Simulation summary

When trigonal WTaSSe3 (space group P3m1) (+1.5% biaxial strain in the (0001) plane, other dimensions held) is calculated with r²SCAN+rVV10, the near-Fermi-level density of states (DOS, window half-width ≈ 0.2 eV) is 0.405 states/eV per atom, the energy difference ΔE with respect to the unstrained lattice is 6.979 meV/atom and the mean in-plane stress σ∥ (positive = tensile) is 3.551 GPa.
When orthorhombic ordered Zr0.5Ti0.5O2 (space group Cmmm) (+1.5% uniaxial strain along [010]) is calculated with DFT-PBEsol (remark: doubtful), the me* is 0.93 m_e.
When orthorhombic TiHf2O6 (space group Immm) is calculated with DFT-HSE06, the calculated bandgap energy is 3.17 eV.
We ran WC on cubic Sb (space group Pm-3m) and found that its near-Fermi-level density of states (DOS, window half-width ≈ 0.2 eV) is 0.503 states/eV per atom and its Fermi velocity averaged over the Fermi surface is 15.79 10⁵ m/s.
When a sheet of MoTe2 (+4.5% uniaxial strain in its plane, at right angles to a shortest lattice vector, other dimensions held) is calculated with PW91, the E_vac − E_CBM is 3.96 eV.
When LaAg5 (space group P6/mmm) is calculated with DFT-PBEsol, the mass per unit volume is 9.191 g/cm3, the avg. NN distance rNN is 2.851 Å, the lattice parameter along the a axis is 5.529 Å, the c-axis length is 4.628 Å and the average nearest-neighbor distance at the 18-coordinate La site is 3.468 Å.
We ran DFT-PBE on orthorhombic SnIn3Au4 (space group Pmm2) (-2.4% uniaxial strain along [001]) and found that its near-Fermi-level density of states (DOS, window half-width ≈ 0.2 eV) is 0.325 states/eV per atom and its longitudinal stress in uniaxial tension (+) or compression (−) is -1.076 GPa.
When rhombohedral ordered Ga0.875Al0.125P0.25As0.75 (space group R3) (+1.2% biaxial strain in the (0001) plane) is calculated with DFT-PBEsol, the lattice parameter along the a axis is 9.817 Å, the c-axis length is 11.81 Å, the mass per unit volume is 5.188 g/cm3, the avg. NN distance rNN is 2.402 Å, the shortest bond length from As to its first coordination sphere is 2.430 Å and the longest As bond length in the first coordination shell is 2.525 Å.
When alpha-cristobalite SiO2 (space group P41212) (+1.12% shear strain between [110] and [001]) is calculated with DFT (LDA), the calculated bandgap energy is 6.79 eV. When unstrained SiO2 (phase not stated) is measured, the band gap is 9.0 eV (300 K).
When hexagonal ordered Na0.5Li0.5Se (space group P-6m2) is calculated with DFT-PBEsol (remark: doubtful: the gap is so narrow that the bands may be inverted), the me* is 0.19 m_e.
We ran PBE+U on orthorhombic MnCsO2 (space group Cmce) and found that its formation energy per atom is -1.78 eV per atom.
When monoclinic Al2Cu3AgTi2 (space group Pm) (-4.5% biaxial strain in the (010) plane, other dimensions held) is calculated with DFT (LDA), the calculated bandgap energy is 0.00 eV.
We ran DFT-PBE on trigonal Al2InN3 (space group P3m1) (+3% uniaxial strain along [11-20], other dimensions held) and found that its calculated smallest direct gap is 1.010 eV.
When monoclinic ordered Sn0.25Ge0.75S0.25Se0.75 (space group Pm) is calculated with HSE06@PBE, the calculated smallest direct gap is 1.331 eV.
When rhombohedral BiSbTe3 (space group R3m) is calculated with GW (G0W0@PBE) (remark: doubtful: the k-mesh, or the interpolation on it, may be too coarse), the calculated smallest direct gap is 0.275 eV.
We ran RPBE on monoclinic CaC2-II (remark: without LO-TO splitting) and found that its maximum zone-center phonon frequency (no LO-TO splitting) is 1863 cm^-1. Experimentally, it has a highest zone-centre phonon of 1874 cm⁻¹ (powder, Raman).